Cd₂Ba₇Li₂P₁₂O₄₀ (space group P1̄)
functional: r2SCAN
volume: 14.2 Å³/atom

Zn8SeTe7 (space group Pmm2)
functional: HSE06
calculated band gap: 1.93 eV

ZnRhMg₅ (space group P4/mmm)
functional: PET-OMAD-S (machine-learned potential)
bulk modulus: 52 GPa

3C-SiC (space group F-43m), -1% biaxial strain in the (111) plane
functional: MEAM (force field)
volume: 10.2 Å³/atom
observed: unstrained SiC (F-43m): volume = 10.35 Å³/atom (diffraction)

V3Nb7 (space group C2/m)
functional: SevenNet-l3i5 (machine-learned potential)
remark: without LO-TO splitting
highest zone-center phonon: 221 cm-1

1T-vanadium ditelluride, AFM, alternating (101̄1) planes
functional: MS-PBEl
density of states within about 0.4 eV of the Fermi level: 0.576 states/eV per atom
largest spin moment on one atom: 1.446 μB

CoIrCeSi₂ (space group F222)
functional: PBEsol
remark: doubtful
density of states within about 0.4 eV of the Fermi level: 1.608 states/eV per atom

SnAlAgTe₄ (space group I4̄)
functional: PBEsol
electron effective mass: 0.31 m_e

MgCd3Zn6S10 (space group Pm)
functional: r2SCAN
calculated smallest direct gap: 2.111 eV

Al₃Pd₂Gd (space group P6/mmm)
functional: SevenNet-l3i5 (machine-learned potential)
volume: 18.0 Å³/atom
observed: volume = 17.60 Å³/atom (diffraction)

zircon-type scandium vanadate, under biaxial strain of +3% in the (110) plane
functional: r2SCAN
volume: 12.1 Å³/atom
observed: unstrained ScVO4 (I41/amd): volume = 11.72 Å³/atom (diffraction)

LiNaCs₄B₂P₄ (space group Cm)
functional: DD-RSH-CAM
onset of strong absorption (10 per μm): 3.276 eV
reflectance at 589 nm: 15.81 %
refractive index at 589 nm: 2.320
extinction coefficient at 589 nm: 0.000
refractive index at 193 nm: 1.570
extinction coefficient at 193 nm: 1.140